When a 2D form of In2GaSe4 (biaxial strain ε∥ = -1.5%) is calculated with PBE+D3(BJ), the DOS within ~0.2 eV of EF is 0.442 states/eV per atom.
We ran DFT-PBEsol on NiZnSn2 (P-3m1) and found that its bulk modulus B is 88 GPa.
We ran PET-OMat-S (machine-learned potential) on MgTaNbO6 (P4_2nm) and found that its mean atomic volume is 11.8 Å3/atom.
When PdTe (R-3m) (on the lattice of PtTe) is calculated with rev-vdW-DF2, the DOS within ~0.2 eV of EF is 0.522 states/eV per atom and the Fermi velocity averaged over the Fermi surface is 7.331 10⁵ m/s.
When ZnS (P6_422) is calculated with DFT-PBEsol, the mean atomic volume is 17.4 Å3/atom. Experiment gives ZnS (16-layer polytype, P63mc) a volume of 19.78 Å³/atom (diffraction).
We ran DFT-PBEsol on Co7Ir3 (P3m1) and found that its net magnetic moment μ is 1.32 μB per atom.
When Zn4CuGaO6 (P2/m) is calculated with DFT-PBEsol, the formation energy is -1.26 eV per atom.
When Al2PBi (R3m) is calculated with MACE-MPA-0 (machine-learned potential), the mean atomic volume is 26.0 Å3/atom.